KHgAs in P63mc, No. 186 by AM05 → volume 33 Å³ per atom [experiment: KHgAs (P63/mmc): volume 29.24 Å³/atom (diffraction)]
Ga3Te2S in P-3m1, No. 164 by PBEsol → volume 22 Å³ per atom
Sr2HfZrO6 in I4/m, No. 87, -2% (110) biaxial strain by PBE → volume 14 Å³ per atom
TlFeO3 in R-3c by MACE-MPA-0 (machine-learned potential) → volume 12 Å³ per atom [experiment: TlFeO3 (Pnma): volume 11.28 Å³/atom (diffraction)]
GeSi2O6 in C2, No. 5 by r2SCAN → volume 13 Å³ per atom
layered perovskite Sr2RuO4 in I4/mmm, +1% biaxial strain in the (100) plane by PET-OMat-S (machine-learned potential) → volume 14 Å³ per atom [experiment: unstrained Sr2RuO4 (I4/mmm): volume 13.56 Å³/atom (diffraction)]
PZT 50/50 in Pmm2, No. 25, -1% (100) biaxial strain by MACE-MPA-0 (machine-learned potential) (remark: doubtful: it relaxed to a cell whose proportions differ from the given one's by over 8%) → volume 15 Å³ per atom
ordered Hf0.125Zr0.875N in I4/mmm, No. 139, uniaxial [100] strain of -1% by PET-OMat-S (machine-learned potential) → volume 12 Å³ per atom
SnWO5 in Pmc21, No. 26, +1.6% (100) biaxial strain by PBE → volume 19 Å³ per atom
PbSnTe2 in R-3m by PBE → volume 34 Å³ per atom
CoPdSi2 in P21, No. 4, +0.5% (001) biaxial strain by MACE-MPA-0 (machine-learned potential) → volume 12 Å³ per atom
In3Ga2AlSb6 in C2, No. 5 by r²SCAN+D3(BJ) → volume 32 Å³ per atom
ordered Si0.5Ge0.5 in P63/mmc, No. 194, uniaxial [11-20] strain of +2.4% by Tersoff (force field) → volume 22 Å³ per atom
ordered W0.5Mo0.5O3 in Pmm2, No. 25, -4.5% (001) biaxial strain by SevenNet-0 (machine-learned potential) → volume 15 Å³ per atom
Ta2Nb2C2TeS in Pmm2, No. 25, uniaxial [010] strain of +2% by PET-MAD-S 1.6 (machine-learned potential) → volume 15 Å³ per atom
Cu2GaAlTe4 in I-4, +0.5% biaxial strain in the (001) plane by PET-OMat-S (machine-learned potential) → volume 28 Å³ per atom
scandium aluminate in R32, No. 155 by PBEsol → volume 10 Å³ per atom [experiment: ScAlO3 (Pnma): volume 9.30 Å³/atom (293 K, diffraction)]
Ge2Bi2SeTe4 in Cm, No. 8 by r2SCAN → volume 33 Å³ per atom
ScAu2 in I4/mmm by PBEsol → volume 18 Å³ per atom
full-Heusler MnNi2Sn, uniaxial [110] strain of -2% by MACE-MPA-0 (machine-learned potential) → volume 14 Å³ per atom [experiment: unstrained MnNi2Sn (Fm-3m): volume 13.85 Å³/atom (diffraction)]
ordered Sn0.2Si0.8 in R3m, No. 160 by PET-OMat-S (machine-learned potential) → volume 23 Å³ per atom
Ag2ZnC4N4S4 in C2/c, -0.75% uniaxial strain along [100] by PBEsol → volume 20 Å³ per atom [experiment: unstrained Ag2ZnC4N4S4 (C2/c): volume 19.50 Å³/atom (178 K, diffraction)]
NiAs in Fm-3m by PET-OMat-S (machine-learned potential) → volume 15 Å³ per atom [experiment: NiAs (P63/mmc): volume 14.07 Å³/atom (diffraction)]
Ti3NbCo8 in R3m, No. 160, +1.5% (11-20) biaxial strain by MACE-MPA-0 (machine-learned potential) → volume 13 Å³ per atom
RuNi in P-3m1, No. 164 by PBE → volume 13 Å³ per atom
calcite-type InBO3 in R-3c by AM05 → volume 11 Å³ per atom [experiment: volume 10.36 Å³/atom (296 K, diffraction)]
AgCu2N in P4/mmm, No. 123 by PET-OMat-S (machine-learned potential) → volume 16 Å³ per atom
CdMgS2 in R3m, +0.5% biaxial strain in the (0001) plane by AM05 → volume 24 Å³ per atom
Si5C4Sn in R3m by rev-vdW-DF2 → volume 13 Å³ per atom
ordered Hf0.5Zr0.5O2 in P-4m2, No. 115, -0.8% (001) biaxial strain by LDA → volume 11 Å³ per atom
ordered Mg0.625Zn0.375O in R3m, No. 160, -0.5% (0001) biaxial strain by PBE → volume 10 Å³ per atom
Mn2Ni4TlGa in R-3m, No. 166 by PBEsol → volume 13 Å³ per atom